Calculated properties

When Ga2AlInO6 in R3 is calculated with GGA-PBEsol (remark: doubtful), the directionally averaged hole effective mass (harmonic mean) is 1.504 m_e.

We ran SevenNet-0+D3(BJ) (machine-learned potential) on monoclinic Ga₂O₃ and found that its V/N is 10.8 Å3/atom. Experiment gives Ga2O3 (C2/m) a volume of 10.44 Å³/atom (273 K, diffraction).

We ran GGA-PBE on SnCuCaO₄ in I4mm, #107 (at 6 GPa) and found that its density of states N(E) averaged over approximately EF ± 0.2 eV is 0.107 states/eV per atom.

When Ru₅Mo₃ in Pmm2, #25 (biaxially strained by +1.5% in the (001) plane) is calculated with PET-OMat-S (machine-learned potential), the E_strained − E_unstrained is 9.171 meV/atom and the ⟨σ∥⟩ (tension positive) is 6.659 GPa.

We ran GGA-PBE on Mo₃TiN₄ in P6̄m2, #187 (biaxially strained by +1.5% in the (0001) plane) and found that its V/N is 10.2 Å3/atom.

We ran PET-OMAD-S (machine-learned potential) on Zr3N2O3 in Cmcm (+1% uniaxial strain along [001], other dimensions held) and found that its E_strained − E_unstrained is 1.323 meV/atom and its uniaxial stress (+ tensile, − compressive) is 2.948 GPa.

When Sr2HfZrO6 in P4mm is calculated with SevenNet-0 (machine-learned potential), the lowest ω_opt(Γ) (< 0 if imaginary) is -117.3 cm-1.

When WC-type TaC in P6̄m2, #187 is calculated with MACE-MPA-0 (machine-learned potential), the E_form is -0.27 eV atom⁻¹. Experimentally, TaC (Fm-3m) has a formation enthalpy of -35 kcal/mol (298 K).

When Fe2AsSb in Amm2 (+1% biaxial strain in the (001) plane) is calculated with GGA-PBEsol, the unit cell dimension a is 5.024 Å, the cell length b is 11.46 Å, the cell length c is 6.305 Å, the mass density is 8.467 g cm⁻³, the average nearest-neighbor distance ⟨dNN⟩ is 2.418 Å and the distance from arsenic to the closest atom in its first coordination shell is 2.343 Å.

We ran LDA on InZr₃Hf₂ in P6̄m2, #187 and found that its density of states N(E) averaged over approximately EF ± 0.2 eV is 0.898 states/eV per atom.

When Sn2Pb3Si3 in P3m1 is calculated with r²SCAN, the density of states N(E) averaged over approximately EF ± 0.2 eV is 0.427 states/eV per atom.

We ran r²SCAN on VTiPb₂O₆ in P4/mmm, #123 and found that its calculated bandgap is 0.00 eV.

When ordered Hg₀.₂₅Zn₀.₇₅S in P3m1, #156 (applied [11̄00]–[112̄0] shear of +3.38%) is calculated with WC, the electron effective mass m* is 0.13 m_e.

When Si₇C in P4̄3m, #215 is calculated with GGA-PBE, the mass density is 2.470 g cm⁻³, the average nearest-neighbor distance ⟨dNN⟩ is 2.139 Å, the unit cell dimension a is 5.195 Å and the average nearest-neighbor distance at the 4-coordinate C site is 2.020 Å.

When HgAg₂SiTe₄ in I4̄2m, #121 is calculated with r²SCAN (remark: doubtful: the gap is so narrow that the bands may be inverted), the directionally averaged hole effective mass (harmonic mean) is 0.106 m_e.

When a 2D form of BiSnSbTe₄ is calculated with GGA-PBE, the electron effective mass m* is 0.11 m_e.

We ran vdW-DF-C09 on MoZrHf₂C₄ in C2/m, #12 (remark: doubtful: it includes the strain energy of another functional's geometry) and found that its E_form is -0.80 eV atom⁻¹.

When Eu3Ag8B6 in Fmmm is calculated with PBE+U, the highest spin moment of any atom is 6.780 Bohr magnetons.

When LaLuSc2O6 in P-3m1 is calculated with MACE-MPA-0 (machine-learned potential) (remark: without LO-TO splitting), the highest phonon wavenumber at q = 0 (without LO–TO splitting) is 660 cm-1.

When WSeTe in P6₃mc, #186 is calculated with GW (G₀W₀@PBE), the calculated bandgap is 0.92 eV.

When a sheet of MnPTe3 is calculated with GGA-PBEsol, the electron work function is 4.35 eV.

When SnSiGe2 in Pm is calculated with GGA-PBE, the unit cell dimension a is 7.249 Å, the cell length b is 4.166 Å, the cell length c is 10.21 Å, the mass density is 4.716 g cm⁻³ and the average nearest-neighbor distance ⟨dNN⟩ is 2.517 Å.

We ran GGA-PBEsol on AlPO4 in I-4 (+2% biaxial strain in the (001) plane) and found that its calculated bandgap is 5.69 eV. In the lab, unstrained AlPO4 (phase not stated) shows an optical gap of 8.1 eV.

We ran GGA-PBEsol on MnCoPt4Al2 in R-3m (at 15 GPa) and found that its V/N is 13.1 Å3/atom.